{"compound": "rhombohedral plutonium monoselenide (PuSe)", "space_group": "#166", "method": "r2SCAN meta-GGA", "largest local spin moment inside an integration sphere [μ_B]": 5.09}
{"compound": "K2Mn3Br8", "space_group": "C2/m", "method": "r²SCAN+U+rVV10", "E_form [eV/atom]": -1.47}
{"compound": "monoclinic Ag2CuZnF6", "space_group": "#14", "method": "r²SCAN+U", "net spin moment [μ_B/atom]": 0.00}
{"compound": "orthorhombic W11MoO36", "space_group": "#47", "method": "r2SCAN meta-GGA", "D_calc [g/cm³]": 6.24}
{"compound": "Ba3Fe2AlO9", "space_group": "P-3m1", "method": "r²SCAN+U", "bare intraband plasma frequency ħω_p [eV]": 2.05, "minimum unscreened plasma energy over polarizations [eV]": 1.87, "solar absorptance of an opaque sample [%]": 68, "T_lum (film thickness 10 nm) [%]": 69, "width of the hyperbolic region [eV]": 0.00, "average interband ε₂ between 800 and 2500 nm": 9.0}
{"compound": "orthorhombic ZrNbAs", "space_group": "#59", "method": "r2SCAN meta-GGA", "number of 4p electrons per arsenic atom in filled states": 3.6, "centre of gravity of the occupied As 4p states with respect to the Fermi energy [eV]": -4.55}
{"compound": "trigonal PbBAsO5", "space_group": "#144", "method": "r²SCAN + spin-orbit coupling", "r2SCAN+SOC band gap [eV]": 3.98}
{"compound": "ilmenite-type magnesium metastannate", "method": "r2SCAN meta-GGA", "rigidity modulus [GPa]": 84.6, "modulus of elasticity in tension [GPa]": 216, "lateral contraction ratio ν": 0.28, "D_calc [g/cm³]": 5.62, "bulk modulus −V(∂P/∂V) [GPa]": 158, "A^U": 0.19}
{"compound": "Pb2MnTeO6", "space_group": "Fm-3m", "method": "r²SCAN+U", "number of 6s electrons per lead atom in filled states": 1.9, "occupied Pb 6s band center relative to the valence band maximum [eV]": -7.28, "number of 6p electrons per lead atom in filled states": 0.9, "occupied Pb 6p band center relative to the valence band maximum [eV]": -4.46, "number of 3d electrons per manganese atom in filled states": 5.1, "occupied Mn 3d band center relative to the valence band maximum [eV]": -2.65}
{"compound": "tetragonal Rh18Zn11B8", "space_group": "#127", "method": "r2SCAN meta-GGA", "width of the hyperbolic region [eV]": 0.00, "average interband ε₂ between 800 and 2500 nm": 34}
{"compound": "rhombohedral CaCu4Sb2", "space_group": "#166", "method": "r2SCAN meta-GGA", "ε2^inter(0.5 eV)": 12, "ε2^inter(0.75 eV)": 7.7, "ε2^inter(1 eV)": 7.8, "ε2^inter(1.25 eV)": 6.9, "ε2^inter(1.5 eV)": 10, "ε2^inter(2 eV)": 20}
{"compound": "orthorhombic KCoBr4", "space_group": "#70", "method": "r²SCAN+U+rVV10", "distance to the convex hull [meV/atom]": 154, "D_calc [g/cm³]": 3.30}
{"compound": "monoclinic CaCeFeN3", "space_group": "#11", "method": "HSE06 hybrid DFT", "calculated smallest direct gap [eV]": 1.09}
{"compound": "tetragonal VPdAl2", "space_group": "#123", "method": "r2SCAN meta-GGA", "ε2^inter(0.5 eV)": 27, "ε2^inter(0.75 eV)": 28, "ε2^inter(1 eV)": 27, "ε2^inter(1.25 eV)": 34, "ε2^inter(1.5 eV)": 32, "ε2^inter(2 eV)": 26}
{"compound": "Zr3TeBr7", "space_group": "P3m1", "method": "r²SCAN+rVV10", "calculated energy gap [eV]": 0.69}
{"compound": "tetragonal MgIn2Al", "space_group": "#119", "method": "r2SCAN meta-GGA", "mean atoms-in-molecules (AIM) charge on Mg [e]": 1.51, "mean atoms-in-molecules (AIM) charge on In [e]": -0.63, "mean atoms-in-molecules (AIM) charge on Al [e]": -0.24}
{"compound": "hexagonal SmAuSn", "space_group": "#186", "method": "r2SCAN meta-GGA", "ε2^inter(0.5 eV)": 1.5, "ε2^inter(0.75 eV)": 9.6, "ε2^inter(1 eV)": 20, "ε2^inter(1.25 eV)": 15, "ε2^inter(1.5 eV)": 16, "ε2^inter(2 eV)": 33}
{"compound": "rhombohedral Rb2TlGa3F12", "space_group": "#166", "method": "r2SCAN meta-GGA", "number of 4s electrons per gallium atom in filled states": 0.4, "occupied Ga 4s band center relative to the valence band maximum [eV]": -6.80, "number of 4p electrons per gallium atom in filled states": 0.6, "occupied Ga 4p band center relative to the valence band maximum [eV]": -4.80, "number of 2p electrons per fluorine atom in filled states": 5.6, "occupied F 2p band center relative to the valence band maximum [eV]": -3.19}
{"compound": "orthorhombic SrZn2As2", "space_group": "#62", "method": "r²SCAN + spin-orbit coupling", "spin splitting of the valence band [meV]": 0.00, "spin-splitting coefficient αVB [eV Å]": 0.00, "spin splitting of the conduction band [meV]": 0.00, "SOC-induced spin-splitting parameter α (conduction band) [eV Å]": 0.00}
{"compound": "hexagonal Y3AgIn5", "space_group": "#189", "method": "r2SCAN meta-GGA", "ε2^inter(3 eV)": 15, "ε2^inter(5 eV)": 5.8}
{"compound": "Ba2MnTaO6", "space_group": "Pnma", "method": "r²SCAN+U", "average electron effective mass [m_0]": 0.98}
{"compound": "rhombohedral GaAl2VO6", "space_group": "#146", "method": "r²SCAN+U", "linear pressure coefficient of Eg [meV/GPa]": -1.2, "calculated band gap volume deformation potential [eV]": 0.29, "calculated volume deformation potential of the minimum direct band gap [eV]": 0.56, "relative change in magnetic moment per unit volumetric strain, (dM/M)/(dV/V)": 0.11, "bulk modulus −V(∂P/∂V) [GPa]": 238}
{"compound": "CsBaFe3F12", "space_group": "C2/c", "method": "r²SCAN+U", "average volume per atom [Å^3/atom]": 15.9, "experimental value": "volume 15.68 Å³/atom (130 K, diffraction)"}
{"compound": "Ba3In3Sn", "space_group": "C2/m", "method": "r2SCAN meta-GGA", "average volume per atom [Å^3/atom]": 37.9}